First-principles data

ordered Mg$_{0.25}$Zn$_{0.75}$O [P$\bar{4}$m2] (using the CdZn$_3$O$_4$ cell parameters) was studied in vdW-DF2 (remark: without LO-TO splitting), where its top optical phonon equals 510 cm⁻¹.
wurtzite aluminum antimonide (-1.5% biaxial strain parallel to (0001)) was studied in DFT-r2SCAN (remark: without LO-TO splitting), where its top optical phonon equals 330 cm⁻¹. In the lab, unstrained AlSb (F-43m) shows a highest zone-centre phonon of 319 cm⁻¹ (infrared reststrahlen reflectivity).
NaAg$_4$I$_5$ [I4/mmm] was studied in PET-OMat-S (machine-learned potential) (remark: without LO-TO splitting), where its top optical phonon equals 153 cm⁻¹.
C2Br4S2 [P21/c] (on the lattice of C2Cl4S2) was studied in PET-MAD-S 1.6+D3(BJ) (machine-learned potential) (remark: without LO-TO splitting), where its top optical phonon equals 807 cm⁻¹.
Hf$_2$ZrVN$_2$ [Pm] was studied in SevenNet-l3i5 (machine-learned potential) (remark: without LO-TO splitting), where its top optical phonon equals 581 cm⁻¹.
V$_5$Sn [Cmmm] was studied in DFT-PBEsol (remark: without LO-TO splitting), where its top optical phonon equals 336 cm⁻¹.
BaHfV$_2$O$_8$ [P$\bar{3}$m1] was studied in PET-MAD-S 1.6 (machine-learned potential) (remark: without LO-TO splitting), where its top optical phonon equals 954 cm⁻¹.
In$_5$Ga$_2$As$_7$ [R3m] was studied in DFT-PBEsol (remark: without LO-TO splitting), where its top optical phonon equals 250 cm⁻¹.